{"compound": "HfZr2Au", "space_group": "P4/mmm, #123", "method": "BEEF-vdW", "lowest zone-center optical phonon frequency (negative if imaginary) [1/cm]": 71.35}
{"compound": "Ru3CuAl2", "space_group": "P4/mmm", "method": "vdW-DF3-opt1", "atomic volume [Å^3/atom]": 13.0}
{"compound": "CsAgHgSe2", "space_group": "I-4m2, #119", "method": "PBEsol", "atomic volume [Å^3/atom]": 27.7}
{"compound": "HfNbCu", "space_group": "P4/nmm, #129", "method": "PBEsol", "Poisson's ratio νH in the Hill approximation": 0.329, "polycrystalline longitudinal sound velocity [km s⁻¹]": 4.527, "shear sound speed (polycrystalline) [km s⁻¹]": 2.285, "θD from the mean sound velocity [K]": 298.4}
{"compound": "anti-K2NiF4-type Ca4Sb2O", "system": "fixed Ca4Bi2O cell", "method": "GW (G₀W₀@r2SCAN)", "computed band gap [eV]": 2.24}
{"compound": "Si2GeSn", "space_group": "P3m1", "method": "WC", "computed band gap [eV]": 0.00}
{"compound": "W2CrFe", "space_group": "Fm-3m", "method": "PBEsol", "lowest zone-center optical phonon frequency (negative if imaginary) [1/cm]": 161.5}
{"compound": "Hf3TaCN3", "space_group": "Pm-3m, #221", "method": "SOGGA", "formation energy from the elements [eV per atom]": -1.56}
{"compound": "1T-ZrTe2", "method": "MS0", "density of electronic states g(E) within roughly 0.2 eV on either side of the Fermi level [states/eV per atom]": 0.251, "⟨vF⟩ [10⁵ m/s]": 4.212}
{"compound": "KCuTe", "space_group": "Cmcm, #63", "method": "PBEsol", "static dielectric constant": 6.4}
{"compound": "In3Ga3Se2STe3", "space_group": "P1", "method": "r2SCAN", "average electron effective mass [m_e]": 0.23}
{"compound": "NaLi2Ta3O6", "space_group": "Cm, #8", "method": "GAM", "atomic volume [Å^3/atom]": 10.5}
{"compound": "K2CdGeS4", "space_group": "C2, #5", "system": "fixed K2CdSnS4 cell", "method": "r2SCAN", "average distance from each atom to its closest neighbor [Å]": 2.529, "average of the 4 shortest interatomic distances from the Ge site [Å]": 2.240}
{"compound": "Ti4ZrN4", "space_group": "I4/m", "method": "r2SCAN+SOC", "density of electronic states g(E) within roughly 0.2 eV on either side of the Fermi level [states/eV per atom]": 0.468}
{"compound": "LuNbO4", "space_group": "C2/m, #12", "method": "HSE06", "computed min. direct gap [eV]": 5.345}
{"compound": "SrZrF6", "space_group": "Fm-3m", "method": "r2SCAN", "lowest zone-center optical phonon frequency (negative if imaginary) [1/cm]": 21.20, "average electronic part of the relative permittivity": 1.840, "directionally averaged long-wavelength refractive index": 1.356, "refractive index difference ne − no": 0.000}
{"compound": "NbAgNi4", "space_group": "F-43m, #216", "method": "HSE06", "highest zone-center phonon frequency of the computed cell [1/cm]": 399.1, "Poisson's ratio νH in the Hill approximation": 0.325, "polycrystalline longitudinal sound velocity [km s⁻¹]": 5.735, "shear sound speed (polycrystalline) [km s⁻¹]": 2.923, "θD from the mean sound velocity [K]": 421.4}
{"compound": "Na3VS3Se", "space_group": "R3m", "method": "MACE-MPA-0 (machine-learned potential)", "Hill-averaged shear modulus GH [GPa]": 3.58, "Young's modulus (Voigt–Reuss–Hill average) [GPa]": 9.52, "C11 [GPa]": 13.55, "C12 [GPa]": 5.97, "C13 [GPa]": 8.10, "C33 [GPa]": 12.23}
{"compound": "Co4P4SeS3", "space_group": "R3, #146", "system": "-1.2% equibiaxial strain in (10-10)", "method": "r2SCAN", "lowest zone-center optical phonon frequency (negative if imaginary) [1/cm]": 188.0, "average electronic part of the relative permittivity": 17.46, "directionally averaged long-wavelength refractive index": 4.178}
{"compound": "ZrPbTe", "space_group": "P4/nmm, #129", "system": "fixed ZrGeTe cell", "method": "LDA", "computed band gap [eV]": 0.00}
{"compound": "Sr2Zn2GeSn", "space_group": "P-6m2, #187", "method": "PET-OMat-S (machine-learned potential)", "atomic volume [Å^3/atom]": 27.0}
{"compound": "ZnTl2SiP4", "space_group": "I-42m, #121", "method": "B3LYP+SOC", "C33 [GPa]": 98.03, "C44 [GPa]": 51.45, "Poisson's ratio νH in the Hill approximation": 0.241, "polycrystalline longitudinal sound velocity [km s⁻¹]": 4.590, "shear sound speed (polycrystalline) [km s⁻¹]": 2.681, "θD from the mean sound velocity [K]": 307.6}
{"compound": "NbWSe4", "space_group": "Cm, #8", "method": "HSE06", "computed band gap [eV]": 0.00}
{"compound": "FeB", "space_group": "Cmcm, #63", "system": "+1.2% equibiaxial strain in (001)", "method": "HSE06", "remark": "doubtful: the cells may be in different spin or electronic states, so their differences needn't come from the stated change", "atomic volume [Å^3/atom]": 8.8, "lab value": "unstrained FeB (Pnma): volume 8.23 Å³/atom (300 K, diffraction)"}
{"compound": "Ta4Au", "space_group": "I4/m", "system": "+2% biaxial strain in the (110) plane", "method": "LDA (VWN)", "density of electronic states g(E) within roughly 0.2 eV on either side of the Fermi level [states/eV per atom]": 0.896}
{"compound": "Mg2CoSn", "space_group": "P63/mmc, #194", "method": "LDA", "computed band gap [eV]": 0.00}
{"compound": "Hf2Ti2N3", "space_group": "Imm2, #44", "method": "PBEsol", "formation energy from the elements [eV per atom]": -1.64}
{"compound": "Ti2Sn", "space_group": "P63/mmc", "system": "at 4 GPa", "method": "HSE06", "lowest zone-center optical phonon frequency (negative if imaginary) [1/cm]": 98.53}
{"compound": "MnPtF6", "space_group": "R-3, #148", "method": "HSE06", "net magnetization [μB per atom]": 0.00}
{"compound": "Bi2PbSnO6", "space_group": "R-3", "method": "PBEsol", "Hill-averaged shear modulus GH [GPa]": 33.77, "Young's modulus (Voigt–Reuss–Hill average) [GPa]": 87.23, "C11 [GPa]": 136.3, "C12 [GPa]": 77.19, "C13 [GPa]": 29.20}
{"compound": "Mg2Cd3Se5", "space_group": "R-3m, #166", "method": "OFR2", "atomic volume [Å^3/atom]": 21.5}
{"compound": "sphalerite-type CdTe", "method": "MACE-MPA-0 (machine-learned potential)", "atomic volume [Å^3/atom]": 36.8, "lab value": "volume 34.01 Å³/atom (diffraction)"}